Computed values

| Formula | Symmetry | Case | Functional | Remark | Result | experiment |
|---|---|---|---|---|---|---|
| RbKCsRhH6 | P3m1 | - | r2SCAN | - | theoretical minimum direct band gap 2.028 eV | - |
| Ta3ZrC4 | P-6m2 | - | rVV10 | - | ΔHf -0.53 eV/atom | - |
| PtTlF6 | C2/m | - | HSE06 | - | density of states within about 0.2 eV of the Fermi energy 0.204 states/eV per atom | - |
| CsAlSi | P-6m2 | - | r2SCAN | without LO-TO splitting | highest-frequency Γ mode without LO–TO splitting 434 1/cm | - |
| CsGaPH | P3m1 | - | rMS-RPBEl | - | mean atomic volume 24.3 Å³ per atom | - |
| Au4In7Pd | P-43m | - | rSCAN | - | mean atomic volume 23.0 Å³ per atom | - |
| Co2FeSn | P4/mmm | - | PBEsol | - | polycrystalline longitudinal sound velocity 5.240 km s⁻¹; polycrystalline shear wave velocity 2.612 km s⁻¹; ΘD (elastic) 372.1 K | - |
| W6ZnSi | Pm-3 | - | HSE06 | - | theoretical band gap 0.00 eV | - |
| TaNi5 | Cmmm | - | vdW-DF-cx | - | density of states within about 0.2 eV of the Fermi energy 0.785 states/eV per atom | - |
| orthorhombic SnS | Pnma | - | r2SCAN | - | theoretical band gap 1.17 eV | band gap = 1.05 eV (alpha-SnS, orthorhombic Pnma) |
| Sr3CaSO3 | Amm2 | - | HSE06 | - | theoretical band gap 3.94 eV | - |
| Hg3SSe2 | P3m1 | - | HISS | - | theoretical minimum direct band gap 0.325 eV | - |
| ilmenite-type CdSnO3 | - | -1.2% (10-10) biaxial strain | RS-DDH | - | theoretical band gap 3.36 eV | unstrained CdSnO3 (ilmenite, R-3): band gap = 3.07 eV |
| Ba6InGaO10 | I-42m | -1.5% (001) biaxial strain | LDA | - | density of states within about 0.4 eV of the Fermi energy 1.060 states/eV per atom | - |
| Sr3Mg2CoO6 | C2 | - | AM05 | - | largest local magnetic moment (spin contribution) 2.374 μ_B | - |
| Tl2HgSiSe4 | I-42m | - | MN12-SX | - | theoretical minimum direct band gap 1.855 eV | - |
| Mg2AgAlSe4 | I-42m | +2.4% biaxial strain in the (001) plane | BEEF-vdW | - | mean atomic volume 26.8 Å³ per atom | - |
| NaICl2 | C2/c | - | MS-B86bl | - | theoretical minimum direct band gap 2.246 eV | - |
| Ba3SrTa2Se9 | P-3m1 | - | TM | - | mean atomic volume 30.7 Å³ per atom | - |
| LiZn2ScSe4 | I-42m | pressurized to 0.5 GPa | PBEsol | without LO-TO splitting | highest-frequency Γ mode without LO–TO splitting 364 1/cm | - |
| MgCuInTe2S | Cm | - | MACE-MPA-0 (machine-learned potential) | - | mean atomic volume 28.9 Å³ per atom | - |
| IrPt2Cu | Pmmm | - | SevenNet-0 (machine-learned potential) | doubtful: it relaxed to a cell whose proportions differ from the given one's by over 8% | mean atomic volume 14.5 Å³ per atom | - |
| Sr2LuSbO6 | C2/m | at the lattice parameters of Sr2LuBiO6 | r2SCAN0 | - | theoretical band gap 6.10 eV | - |
| Hg8S6TeSe | Pm | - | PET-MAD-S 1.6 (machine-learned potential) | - | ΔHf -0.22 eV/atom | - |
| ordered Cs0.5K0.5Br | R-3m | - | HSE06 | - | mean atomic volume 43.0 Å³ per atom | - |
| BaLaAu2Sn2 | P-3m1 | uniaxial [0001] strain of +1.5% | PBEsol | - | theoretical band gap 0.00 eV | - |
| Ta7Pt | I4/mmm | - | MACE-MPA-0 (machine-learned potential) | without LO-TO splitting | highest-frequency Γ mode without LO–TO splitting 155 1/cm | - |
| Hg3MgSe2Te2 | R3m | - | r2SCAN | - | mean atomic volume 31.7 Å³ per atom | - |
| In3GaP2As2 | Amm2 | sheared by +1.12% between the [100] and [010] axes | HSE06 | - | wavenumber of the lowest-lying optical phonon at the Brillouin zone centre (negative if imaginary) 49.05 1/cm | - |
| EuPtSn2Si | I4mm | - | LDA (VWN) | - | net magnetic moment μ 1.38 μB per atom | - |
| Ca4H5F3 | P-43m | - | r2SCAN | - | ΔHf -1.99 eV/atom | - |
| ZrTiPSe2 | P2/m | - | LDA | - | density of states within about 0.4 eV of the Fermi energy 0.406 states/eV per atom | - |